Simulation summary

* La/F co-substituted tetragonal ZrO2 of space group P42/nmc, with La on 12.5% of cation sites and F on 6.25% of anion sites, cell and ions relaxed to zero stress, single Zr28La4O60F4 SQS cell: r²SCAN+rVV10 (remark: the tetragonal cell is distorted, and is tetragonal only on average) volume/cation 35.26 Å^3
* baddeleyite (zirconium(IV) oxide), point defect Os_Zr, N↑ − N↓ equivalent to 2 μB at q = +2 and 3 μB at q = +1: HSE06 mass-weighted lattice relaxation ΔQ between the +2 and +1 charge states 4.78 amu^½ Å, largest atom displacement on changing charge state, +2/+1 0.52 Å
* bare CoSi2(111), ending in a Si-Co-Si trilayer, O atom (bonded to 2 H, and to Si of the surface) of intact adsorbed H2O, coverage 0.91 per nm²: PBEsol ΔSCF on r²SCAN+rVV10 geometries (remark: not checked against measurements) O 1s chemical shift from oxygen bonded to 2 H in the free H2O molecule, vacuum-referenced by adding the adsorbate-free surface's work function -0.69 eV
* bare (0001)-oriented ruthenium surface, Cl atom (bonded to Si, and to Ru of the surface; one of 3 alike) of intact adsorbed SiHCl3, adsorbed at a surface density of 0.99 × 10¹⁴ per cm²: PBEsol ΔSCF on r²SCAN+rVV10 geometries (remark: not checked against measurements; at best metastable, as a reacted form is lower) ΔBE(Cl 2p3/2) vs. Cl bonded to Si in SiHCl3(g) (adsorbate-free surface work function Φ added) -0.84 eV
* amorphous Al2O3 with 7.2 OH/nm², reaction O-H* + MoO2Cl2 → O-MoO2Cl* + HCl at a full inhibitor layer of 1,2-ethanedithiol (bound by ethanedithiol + OH* → C2H5S2* + H2O; 2.7 per nm²), less one molecule per cell,, surface cell area 1.11 nm², p = 10 Pa: transition-state theory on ωB97M-V//r²SCAN+rVV10 (remark: not checked against measurements; one patch of a glass that a learned potential made; the slab has a lower form; with estimated vibrations) common logarithm of the forward reaction rate coefficient (per second, from the adsorbed state) at 400 °C 4.4
* amorphous In-Ga-Zn oxide (In:Ga:Zn = 1:3:2), In atom (bonded to 6 O at 2.09 to 2.26 Å), defect-free, quenched sample 4: LAK on r²SCAN geometries (remark: such values missed their lab check, which had only other elements; a learned potential made the glass) indium-115 quadrupolar coupling C_Q -139 MHz
* copper (Cu) in Fm-3m, Ta_Cu at the (111) extrinsic stacking fault: RPBE on r²SCAN geometries (remark: not checked against measurements) ΔE_seg (site adjacent to the fault plane, nearest position, negative = segregation favored) -0.028 eV
* atomic F adsorbed on AlN(0001), with NH2 on three in four of the top Al atoms and NH3 on the rest, coverage 1.00 per nm²: r²SCAN+rVV10 (remark: not checked against measurements; the slab has an unscreened polarization field) E_slab+ads − E_slab − E_ads,free -2.35 eV, adsorption energy referenced to half a gas-phase F2 molecule -1.49 eV
* a free-standing (011) film of 3 cation layers cut from monoclinic (P21/c) Hf0.5Zr0.5O2, Hf and Zr in alternate planes, bare: r²SCAN+rVV10 (remark: not checked against measurements) effective CN in cation plane 1, counted from the surface of higher vacuum energy 5.0, effective CN in cation plane 2, counted from the surface of higher vacuum energy 5.8, effective CN in cation plane 3, counted from the surface of higher vacuum energy 4.5
* H at an interstitial site in low-density amorphous InGaZnO4, ρ = 5.53 g cm⁻³, mean for O sites in In3Zn1 coordination: r2SCAN (remark: a learned potential made the glass; not checked against measurements) energy relative to the average O site, charge +1 0.05 eV
* the gas-phase ion-pair formation e⁻ + SiF3(NEtMe) → SiF2(NEtMe)⁺ + F⁻ + e⁻: CCSD(T)//ωB97X-D3(BJ) (remark: not checked against measurements) thermochemical threshold at 0 K 10.67 eV
* Ge(111) surface with its remaining dangling bonds terminated by H, reaction Br* + H* → HBr(g) (recombinative desorption) at two neighbouring top atoms (Ge-Br and Ge-H), surface cell area 1.25 nm²: HSE06-D3(BJ)//r²SCAN+rVV10 (remark: not checked against measurements) reaction energy to the separated products 2.65 eV
* Si in Fd-3m, Se on Si's site at the extrinsic stacking fault on (111), charge 0: r²SCAN (VASP) relaxation volume far from the fault 4.1 Å^3
* a Se vacancy with added F near the interface of amorphous HfO2 on monolayer WSe2, 1.6 Å into the monolayer WSe2 from interface 1: HSE06+D3(BJ) (remark: one site in one model) net spin polarization N↑ − N↓ in charge state +1 0.00 Bohr magnetons, nearest-neighbor distance of the F atom, to W, charge state +1 2.227 Å, net atomic charge on the F atom from IAO population analysis, charge state +1 -0.50 e
* electron-attachment-induced fragmentation of vapor-phase SnH2(CF3) into SnH(CF3)⁻ and neutral H: CCSD(T)//ωB97X-D3(BJ) (remark: not checked against measurements) thermochemical threshold at 0 K 0.11 eV
* reconstructed hydroxylated hexagonal La2O3(0001) with OH groups after adsorption of 0.8 HF/nm², surface unit cell of 1.20 nm²: rev-vdW-DF2//r²SCAN+rVV10 (remark: a rebuilt layer, which a real surface needn't reach) ΔV_vac relative to the unmodified surface, referenced to the bulk-like potential in the slab interior 0.09 eV
* amorphous SiO2 with 4.1 OH/nm², MoO2Cl2 adsorbed on a full inhibitor layer of aniline (bound by aniline + OH* → C6H6N* + H2O; 3.4 per nm²), less one molecule per cell,, surface cell area 1.45 nm², p = 10 Pa: transition-state theory on r²SCAN+rVV10 (remark: not checked against measurements; one patch of a glass that a learned potential made; the slab has a lower form; with estimated vibrations) log10 of the equilibrium site occupancy (fraction of sites) by the intact molecule at 400 °C, neglecting reactions -8.6
* free-standing 2H-WSe2 monolayer with an Se interstitial inside the layer: r²SCAN+rVV10 (remark: the same atoms are lower as another defect; such values missed their lab check) (2+/+) CTL above the VBM -0.30 eV, (2+/+) CTL below the CBM 2.00 eV, CTL (+2/+1) w.r.t. vacuum -5.65 eV, (+/0) CTL above the VBM 0.58 eV, (+/0) CTL below the CBM 1.12 eV, CTL (+1/0) w.r.t. vacuum -4.76 eV
* isolated Ge⁰–Sr⁰ atom pair, lowest-energy electronic solution found, vs. two non-interacting atoms: scalar-relativistic CCSD(T) (remark: not checked against measurements) pair interaction energy at an interatomic distance of 1.5 Å 21.29 eV, pair interaction energy at an interatomic distance of 1.6 Å 14.67 eV, pair interaction energy at an interatomic distance of 1.8 Å 7.079 eV, pair interaction energy at an interatomic distance of 2 Å 3.470 eV, pair interaction energy at an interatomic distance of 2.2 Å 1.607 eV, pair interaction energy at an interatomic distance of 2.4 Å 0.049 eV
* single-atom Hf on a free-standing graphene monolayer with a 4-atom vacancy (central C + 3 first neighbours): r²SCAN+rVV10 (remark: not checked against measurements; leaving the opening costs more) barrier to cross the sheet from its landing position 0.14 eV
* reaction AlH(Cp)* → Al(Cp)* + H* on Al-terminated γ-TiAl(110): optB88-vdW//rev-vdW-DF2 (remark: the same calculation in rev-vdW-DF2 missed its lab check) activation barrier relative to the adsorbed reactant 0.51 eV
* O vacancy decorated with 2 H near the interface of amorphous SiO2 on amorphous InGaZnO4 (model no. 2), z = 2.3 Å into amorphous InGaZnO4, with z = 0 at interface 1: HSE06 (remark: one site in one model; the defect moves or rebonds away from this site; an unsure charge correction; a lower structure may be missing; the passivant doesn't stay bonded at the defect; its depth differs with its charge; not checked against measurements) binding energy (positive if bound) relative to 2 separate atoms of interstitial H 5.0 Å into the amorphous InGaZnO4, Fermi level at the VBM of amorphous InGaZnO4 0.27 eV, binding energy (positive if bound) relative to 2 separate atoms of interstitial H 5.0 Å into the amorphous InGaZnO4, Fermi level at mid-gap of amorphous InGaZnO4 0.27 eV, binding energy (positive if bound) relative to 2 separate atoms of interstitial H 5.0 Å into the amorphous InGaZnO4, Fermi level at the CBM of amorphous InGaZnO4 0.27 eV
* Sn substitutionals on Si sites at the (011) TB in C54 TiSi2, 0.88 solute atoms nm⁻², cell setting with a shortest and c longest: r2SCAN nearest-neighbor Sn-Si distance (shortest) 2.66 Å, nearest-neighbor Sn-Ti distance (shortest) 2.67 Å, net Bader charge of the Sn solute atom -0.35 e, expansion normal to the boundary relative to the clean boundary 0.04 Å
* [Cu(SO4)2]³⁻ anion in water, linear, singlet, ligand bound by 2 sulfuryl O; ligand, in any protonation state: sulfate: ωB97M-V/SMD//B3LYP-D4 with no outer waters highest occupied MO energy -8.654 eV, orbital energy of the possibly diffuse LUMO 0.848 eV, continuum solvation free energy ΔG_solv -1616.9 kJ mol⁻¹, dipole moment μ about the centre of mass 6.65 D
* gas-phase dissociative ionization e⁻ + SiMe3(SMe) → SiMe3⁺ + SMe + 2 e⁻: r²SCAN-D4//ωB97X-D3(BJ) (remark: not checked against measurements) thermochemical threshold at 0 K 9.94 eV
* S on the Al site at the (101)[010] symmetric tilt grain boundary in θ-CuAl2, solute concentration at the boundary of 1 atom/0.92 nm²: RPBE (remark: not checked against measurements; a lower structure of the clean boundary exists) E_seg at the most stable segregation site, relative to a substitutional site in bulk CuAl2 (negative if bound) -0.50 eV
* amorphous multicomponent oxide with In, Ga and Zn cations in a mole ratio of 1:1:4, Zn atom (bonded to 4 O at 1.94 to 2.11 Å), defect-free, melt-quenched sample 2: LAK on r²SCAN geometries (remark: such values missed their lab check; a learned potential made the glass) C_Q (e²qQ/h) of ⁶⁷Zn -21.8 MHz
* hafnium(IV) oxide (HfO2), lattice O atom given an initial recoil energy, monoclinic baddeleyite structure, axes a < b < c, β = 99°, bonded to 3 Hf, 192-atom cell at 0 K, kicked along [-1 -0.35 0.36], 68° from pointing at a bonded neighbour, on a line that passes 0.8 Å from the Hf atom 3.5 Å ahead: r²SCAN molecular dynamics greatest distance of the primary recoil atom from its original site for an initial kinetic energy of 11.9 eV 2.04 Å, greatest distance of the primary recoil atom from its original site for an initial kinetic energy of 14.3 eV 2.16 Å, greatest distance of the primary recoil atom from its original site for an initial kinetic energy of 17.2 eV 2.28 Å, greatest distance of the primary recoil atom from its original site for an initial kinetic energy of 20.6 eV 2.40 Å, greatest distance of the primary recoil atom from its original site for an initial kinetic energy of 24.8 eV 2.57 Å, greatest distance of the primary recoil atom from its original site for an initial kinetic energy of 29.7 eV 2.82 Å
* amorphous multicomponent oxide with In, Ga and Zn cations in a mole ratio of 4:2:3, Zn atom (bonded to 4 O; 2.72 Å from the defect) at an O vacancy holding one H (charge -1; as H on metal; the missing O was bonded to 3 In; nearest metals In at 1.4 Å, In at 2.1 Å, In at 2.3 Å, Zn at 2.9 Å and Zn at 3.3 Å): LAK on r²SCAN geometries (remark: such values missed their lab check; a learned potential made the glass; it may ionize in a larger cell; metals trap two of the electrons, and in HSE06 such forms are almost never as stable as charge +1) C_Q (e²qQ/h) of ⁶⁷Zn -18.3 MHz
* reaction Mo(N(CH3)2)4* + O* → Mo(CH3NCH2)(N(CH3)2)3* + OH* on Mo(110) precovered with 9.1 O per nm², 1.75 nm² surface supercell: harmonic transition-state theory on optB88-vdW//rev-vdW-DF2 (remark: the same calculation in rev-vdW-DF2 missed its lab check on clean surfaces' barriers; may be too fast, as any rise to the separated fragments isn't counted) log10 of the forward rate coefficient in s⁻¹ per surface site at 200 °C, for unit coverages of the reactants 0.8, log10 of the forward rate coefficient in s⁻¹ per surface site at 300 °C, for unit coverages of the reactants 2.9, log10 of the forward rate coefficient in s⁻¹ per surface site at 400 °C, for unit coverages of the reactants 4.4
* MgAg2Zn in Fm-3m: PBEsol lattice constant a 6.3779 Å [lab value: a = 6.452 Å (diffraction)]
* gaseous P(CH3)3, 10 Pa in 100 Pa of N2: unimolecular rate theory on CCSD(T)//PBE0-D3(BJ) (remark: the same calculation in ωB97M-V missed its lab check on main-group rates) common logarithm of the upper bound to the total one-step unimolecular thermal decomposition rate in s⁻¹ at 100 °C -23.6, common logarithm of the upper bound to the total one-step unimolecular thermal decomposition rate in s⁻¹ at 200 °C -14.6, common logarithm of the upper bound to the total one-step unimolecular thermal decomposition rate in s⁻¹ at 300 °C -8.8, common logarithm of the upper bound to the total one-step unimolecular thermal decomposition rate in s⁻¹ at 400 °C -4.7, temperature at which the maximum estimate of the total one-step unimolecular dissociation rate reaches 0.01 s⁻¹ 490 °C